When CGe2Si5 (space group I-42m) (+0.75% shear strain between [110] and [001]) is calculated with rSCAN, the calculated band gap is 0.41 eV.
We ran AK13 on Mg4ZnO5 (space group Immm, No. 71) and found that its calculated band gap is 4.49 eV.
When Pb3SnSeTe3 (space group P4/mmm, No. 123) ((001) plane strained biaxially by +2%) is calculated with HSE06, the calculated band gap is 0.31 eV.
When SrPbO3 (space group R-3) is calculated with HSE06, the calculated band gap is 2.86 eV. Measurements on SrPbO3 (Pnma) find a band gap of 1.76 eV (optical).